{"formula": "ordered InSe₀.₂₅S₀.₇₅", "sg": "#160", "xc": "r2SCAN+rVV10", "formation energy per atom [eV/atom]": -0.7}
{"formula": "In2Ga3AlAs5P", "sg": "P1", "xc": "GGA-PBE", "formation energy per atom [eV/atom]": -0.3}
{"formula": "RhAg3", "sg": "Cmmm", "xc": "GGA-PBEsol", "formation energy per atom [eV/atom]": 0.2}
{"formula": "ordered SnS₁.₂₅Te₀.₂₅Se₀.₅", "sg": "#8", "xc": "GGA-PBE", "remark": "doubtful: it includes the strain energy of another functional's geometry", "formation energy per atom [eV/atom]": -0.2}
{"formula": "GaAl₂PSb₂", "sg": "#156", "xc": "LDA", "remark": "doubtful: it includes the strain energy of another functional's geometry", "formation energy per atom [eV/atom]": -0.2}
{"formula": "chalcopyrite magnesium germanium arsenide", "xc": "LDA", "formation energy per atom [eV/atom]": -0.2}
{"formula": "gamma-aluminum hydride", "xc": "GGA-PBE", "remark": "doubtful: it includes the strain energy of another functional's geometry", "formation energy per atom [eV/atom]": 0.0, "experiment": "formation enthalpy -0.0184 eV/atom (powder, DSC)"}
{"formula": "VWSi₄", "sg": "#65", "xc": "GGA-PBEsol", "formation energy per atom [eV/atom]": -0.5}
{"formula": "Na3ClI2", "sg": "P-3m1", "xc": "PET-MAD-S 1.6 (machine-learned potential)", "formation energy per atom [eV/atom]": -1.7}
{"formula": "chalcopyrite cadmium germanium arsenide", "xc": "SevenNet-0+D3(BJ) (machine-learned potential)", "formation energy per atom [eV/atom]": 0.0, "experiment": "formation enthalpy -64.8 kJ/mol, or -0.168 eV/atom"}
{"formula": "ordered Al₀.₅In₀.₂₅Ga₀.₂₅P₀.₇₅As₀.₂₅", "sg": "#8", "xc": "SevenNet-0 (machine-learned potential)", "formation energy per atom [eV/atom]": -0.4}
{"formula": "TaNb₂B₂", "sg": "#127", "xc": "GGA-PBE", "formation energy per atom [eV/atom]": -0.7}